Simulation summary

According to DFT (PBEsol), Mg5In (Amm2) has a formation energy of 0.0 eV/atom.
At the optB88-vdW level, Ge2Bi2Te5 (P1, no. 1) (P1 ordered phase, 61% dissimilar pairs) (remark: doubtful: it includes the strain energy of another functional's geometry) shows a formation energy of -0.1 eV/atom. Measurements on Ge2Bi2Te5 (P-3m1) find a formation enthalpy of -210 kJ/mol (powder, 298 K, EMF of concentration cells).
According to r2SCAN meta-GGA, Ag2AlGaSe4 (I-4, no. 82) has a volume of 25 Å³/atom.
At the DFT (PBEsol) level, ScPd6Pb2 (P-62m, no. 189) shows an elastic constant C33 of 149.9 GPa, an elastic constant C44 of 32.34 GPa, a Poisson's ratio (Hill average) of 0.373, a longitudinal speed of sound in a polycrystal of 3.909 km/s, a transverse speed of sound in a polycrystal of 1.757 km/s and an elastic Debye temperature of 228.8 K.
According to AM05, Fe3Sn (P6_3/mmc, no. 194) (120° spin structure) has a net magnetic moment of 0.0 μB/atom. When Fe3Sn (P63/mmc) is measured, the saturation moment per atom is 1.7 μB (single crystal, 2 K, SQUID magnetometry).
According to OFR2, La3Te4 (I-43d) has a density of states within about 0.4 eV of the Fermi level of 0.837 states/eV per atom.
According to mBEEF, Cs2GeCl5Br (I4mm, no. 107) has a formation energy of -1.6 eV/atom.
According to BLYP, MgCa (Pm-3m, no. 221) has a bulk modulus of 22 GPa.